In2BP3 [#119], Zn incorporated on the In sublattice, on 1 of 10 sublattice sites / mBEEF (remark: doubtful: it includes the strain energy of another functional's geometry) / substitution energy 0.09 eV
MgLaPd [#189], (10-10) surface plane, 13.2-Å-thick slab / PBEsol / specific surface energy 1.09 J/m^2
PtTa2S4Se2 [C2/m] / LDA (remark: doubtful: it includes the strain energy of another functional's geometry) / heat of formation -0.94 eV per atom
Ta4VGe3 [#140] / r2SCAN / N(E) within ~0.4 eV of E_F 0.505 states/eV per atom
HfPt2S2Se4 [#12], two-dimensional crystal, layer count 1 / rVV10 / electron affinity χ 4.77 eV
SrMg2InSn [#107], (100) surface plane, 7.0-Å-thick slab / AM05 / N(E) within ~0.2 eV of E_F 0.455 states/eV per atom
NaBa4B3N6 [#229], neutral N self-interstitial, 28-atom supercell, referenced to the pure elements / HSE06 (remark: doubtful: it includes the strain energy of another functional's geometry) / defect formation enthalpy ΔH_f 2.47 eV
ZrIrCo4 [#216], Rh incorporated on the Co sublattice, on 1 of 16 sublattice sites / r2SCAN (remark: doubtful: it includes the strain energy of another functional's geometry) / substitution energy 0.04 eV
Sc3Se [#63], (001) surface plane, 8.5-Å-thick slab / PBEsol / work function 3.23 eV
Cd2HgSTe2 [#119], I incorporated on the S sublattice, on 1 of 5 sublattice sites / LDA / calculated HOMO-LUMO energy gap ΔE_HL 0.000 eV
YSc2N3 [#129], (100) surface plane, 9.8-Å-thick slab / PBEsol / electron affinity χ 2.66 eV
Y4Ru2Ag [#166] / r²SCAN+SOC (remark: doubtful: it includes the strain energy of another functional's geometry) / heat of formation -0.32 eV per atom
Sc2Se [P63/mmc] / HSE06 / N(E) within ~0.2 eV of E_F 1.304 states/eV per atom
Si11C [#115], P incorporated on the Si sublattice (site 4 of 6), on 1 of 44 sublattice sites / PBEsol / N(E) within ~0.4 eV of E_F 0.131 states/eV per atom
YPdGa2 [#63] / HSE06 / N(E) within ~0.4 eV of E_F 0.337 states/eV per atom
Ta2Ru5Al3 [P-1], neutral Al-on-Ru antisite (site 2 of 3), 30-atom cell, from the pure elements / SG4 (remark: doubtful: it includes the strain energy of another functional's geometry) / defect formation enthalpy ΔH_f 0.81 eV
M'-YTaO4 [#13], Bi incorporated on the Ta sublattice, on 1 of 4 sublattice sites / DD-r²SCANH / calculated largest gap near E_F 4.972 eV / calculated HOMO-LUMO energy gap ΔE_HL 4.972 eV [measured: undoped YTaO4 (P2/c): band gap 5.1 eV (powder, absorption edge and luminescence excitation)]
Ta3B2 [#127], S incorporated on the B sublattice, on 1 of 12 sublattice sites / vdW-DF3-opt1 / N(E) within ~0.4 eV of E_F 0.252 states/eV per atom
Pd5SnSe [#123], neutral Pd vacancy (12-fold site), 28-atom supercell, referenced to the pure elements / r2SCAN / defect formation enthalpy ΔH_f 1.00 eV
PtPd2Cu [#63], (001) surface plane, 7.6-Å-thick slab / r²SCAN+D3(BJ) / work function 5.25 eV
TiCo2NiSi2 [#11], (010) surface plane, 3.6-Å-thick slab / HSE06 / N(E) within ~0.2 eV of E_F 0.443 states/eV per atom
YScCu2Ga2 [#164] / HSE03 / N(E) within ~0.4 eV of E_F 0.414 states/eV per atom
Pd3Cu4 [#148], Zn incorporated on the Cu sublattice (next to 8 Cu), on 1 of 16 sublattice sites / HSE06 (remark: doubtful) / N(E) within ~0.4 eV of E_F 0.190 states/eV per atom
Sr2IrO4 [#139] / HSE06 / N(E) within ~0.4 eV of E_F 0.190 states/eV per atom / spin polarization around the Fermi energy -98.00 % / maximum atom-resolved spin moment 0.553 μ_B [measured: Sr2IrO4 (single-layer Ruddlesden-Popper, tetragonal, I41/acd): ordered moment 0.29 μB (for Ir, neutron powder diffraction)]
Cs2K2OsO4 [#12] / HISS / calculated bandgap 2.78 eV
Ca2IrSi [#160], neutral Si vacancy, supercell of 28 atoms / PBEsol / N(E) within ~0.4 eV of E_F 0.689 states/eV per atom
Ca3Sc3ZnS8 [R-3m] / r2SCAN / N(E) within ~0.4 eV of E_F 0.225 states/eV per atom
SrPt4As6 [#15], Si incorporated on the As sublattice (site 2 of 3), on 1 of 24 sublattice sites / HSE06 (remark: doubtful: it includes the strain energy of another functional's geometry) / substitution energy 0.82 eV
Cu2Ni3Ge2 [#166] / r2SCAN / cell parameter a 3.963 angstrom / c-axis lattice parameter 18.67 angstrom / volumetric mass density 8.796 g/cc / mean nearest-neighbour distance 2.392 angstrom / minimum interatomic distance 2.293 angstrom
VS [#187], neutral vanadium vacancy, supercell of 36 atoms, under sulfur-rich conditions / rVV10 (remark: doubtful: it includes the strain energy of another functional's geometry) / defect formation enthalpy ΔH_f -1.43 eV
HfTa2MoC4 [#12], (010) surface plane, 4.7-Å-thick slab / r²SCAN+SOC / N(E) within ~0.2 eV of E_F 0.538 states/eV per atom
Cu4Mg2TiSnS2Te6 [#8] / HSE06 / volumetric mass density 5.014 g/cc / mean nearest-neighbour distance 2.455 angstrom / cell parameter a 11.80 angstrom / lattice constant b 8.544 angstrom / c-axis lattice parameter 8.532 angstrom / lattice angle β of the conventional cell 90.65 degrees